Calculated properties

Task: estimate the hybrid DFT (HSE06) result for VNb (P4/nmm).
Answer: ΔEf 0.06 eV/atom

Task: estimate the DFT (PBEsol) result for Ag₂P₂O₇ (C2/m) (shear strain of +3.38% between the [001] and [010] directions).
Answer: lowest zone-centre optic mode frequency (negative when imaginary) 49.07 cm^-1

Q: What does DFT (PBEsol) give for Cs2K2ZnBiP (R3m)?
A: The hole effective mass (harmonic mean over directions) is 1.348 m_e, the Hill shear modulus is 6.13 GPa, the Hill-averaged Young's modulus is 15.81 GPa, the ω_max(Γ) of the simulation cell is 385.5 cm^-1, the enthalpy of mixing ΔH_mix from the R3̄m end members Cs₂K₂ZnP₂ and Cs₂K₂ZnBi₂ is 11.24 meV atom⁻¹ and the ν (Hill average) is 0.289.

Q: What does DFT (r2SCAN) give for SrMgPdGe₂ (I4̄m2)?
A: The ΔEf is -0.65 eV/atom.

Task: estimate the SevenNet-l3i5 (machine-learned potential) result for Rb₂PdF₆ (P3̄m1).
Answer: C44 5.14 GPa, ν (Hill average) 0.329, aggregate compressional wave velocity VP 2.718 km s⁻¹, transverse sound velocity vt of the polycrystalline aggregate 1.373 km s⁻¹ and ΘD (elastic) 176.6 K

Q: What does B3PW91 give for Ti₂Ir₂BiSb (P4̄m2)?
A: The computed minimum direct band gap is 2.025 eV.

Task: estimate the r2SCAN+D3(BJ) result for MgSiAs2 (Pna21).
Answer: me* 0.39 m_e

Task: estimate the PBEsol+DMFT result for Fe₃Ga (Immm) (under uniaxial strain of +2% in the [010] direction, other dimensions fixed).
Answer: largest screened d-shell local moment in the paramagnetic phase 1.857 μB and maximum instantaneous local moment of a d shell 2.376 μB

Q: What does DFT (r2SCAN) give for Ca3Al (P-6m2)?
A: The density of electronic states g(E) within roughly 0.2 eV on either side of the Fermi level is 1.050 states/eV per atom, the avg. Fermi velocity vF is 3.220 10⁵ m/s, the isotropically averaged Drude plasma energy is 4.028 eV, the unscreened plasma energy in the basal plane is 4.393 eV, the free-carrier plasma energy in the c direction is 3.173 eV and the directionally averaged resistivity–mean free path product is 15.58 10⁻¹⁶ Ω m².

Q: What does DFT (PBEsol) give for GeSe2 (Fdd2)?
A: The lattice parameter a is 8.195 Å, the cell parameter along the b axis is 8.202 Å, the c lattice constant is 9.590 Å, the mass per unit volume is 4.751 g/cm³, the average nearest-neighbour interatomic distance is 2.375 Å and the average distance between Ge and its 4 nearest neighbours is 2.375 Å.
As measured, GeSe2 (layered, α-GeS2 type, P21/c) has a density of 4.39 g/cm³.

Task: estimate the LAK result for HfZr₄Cu (P4/mmm).
Answer: density of electronic states g(E) within roughly 0.2 eV on either side of the Fermi level 1.042 states/eV per atom

Task: estimate the SevenNet-l3i5 (machine-learned potential) result for PdCuSb2 (P-3m1).
Answer: ΔEf -0.25 eV/atom

Q: What does LDA (VWN) give for Zr2WAu (Fm-3m)?
A: The density of electronic states g(E) within roughly 0.2 eV on either side of the Fermi level is 0.782 states/eV per atom and the avg. Fermi velocity vF is 3.962 10⁵ m/s.

Q: What does HISS+SOC give for Rb₂InBiI₆ (R3) (at p = 1 GPa) (remark: doubtful: this method may have relaxed the cell to another structure than the given one)?
A: The computed minimum direct band gap is 0.974 eV.

Task: estimate the WC result for SiSn (P-6m2) (+1% biaxial strain in the (0001) plane).
Answer: computed energy band gap 0.00 eV

Q: What does DFT (PBEsol) give for strontium scandate (Ama2)?
A: The lowest zone-centre optic mode frequency (negative when imaginary) is -51.88 cm^-1, the one-third of the trace of the high-frequency dielectric tensor is 3.521 and the isotropically averaged refractive index n(λ → ∞) is 1.876.

Q: What does DFT (r2SCAN) give for Nb₃Ru (Immm)?
A: The density of electronic states g(E) within roughly 0.2 eV on either side of the Fermi level is 0.578 states/eV per atom, the avg. Fermi velocity vF is 5.386 10⁵ m/s, the isotropically averaged Drude plasma energy is 5.959 eV, the directionally averaged resistivity–mean free path product is 9.725 10⁻¹⁶ Ω m² and the E − E(P4/mmm) is 17.64 meV atom⁻¹.

Q: What does DFT (PBEsol) give for ScLaO3 (C2/c)?
A: The cell volume per atom is 13.1 A^3/atom.
When ScLaO3 (Pnma) is measured, the volume is 13.31 Å³/atom (diffraction).

Task: estimate the DFT (PBEsol) result for HfTi₅C₆ (P3̄m1).
Answer: B0 262 GPa

Task: estimate the DFT (r2SCAN) result for W₂VC₂Si (Amm2).
Answer: mass per unit volume 11.01 g/cm³, average nearest-neighbour interatomic distance 2.208 Å, lattice parameter a 2.811 Å, cell parameter along the b axis 2.899 Å, c lattice constant 17.42 Å and average distance from the V site to its 2 nearest neighbors 2.063 Å

Task: estimate the r2SCAN+D3(BJ) result for Ba₂TlIO₆ (R3) (using the Sr₂TlIO₆ cell parameters).
Answer: lowest zone-centre optic mode frequency (negative when imaginary) -89.21 cm^-1, one-third of the trace of the high-frequency dielectric tensor 4.614 and isotropically averaged refractive index n(λ → ∞) 2.148

Task: estimate the DFT (PBEsol) result for Hf₂Zr₃Rh (R3̄m).
Answer: density of electronic states g(E) within roughly 0.2 eV on either side of the Fermi level 1.110 states/eV per atom, Hill shear modulus 49.15 GPa, Hill-averaged Young's modulus 130.0 GPa, C11 171.1 GPa, C12 78.95 GPa and C13 97.84 GPa

Q: What does optB86b-vdW give for B₂PAs (P4̄m2) (+0.75% (100) biaxial strain)?
A: The strain energy is 1.664 meV atom⁻¹ and the mean in-plane stress σ∥ (positive = tensile) is 2.816 GPa.

Q: What does hybrid DFT (HSE06) give for Ag₂TeI₄ (I4/m) (+0.8% (100) biaxial strain)?
A: The computed energy band gap is 2.47 eV.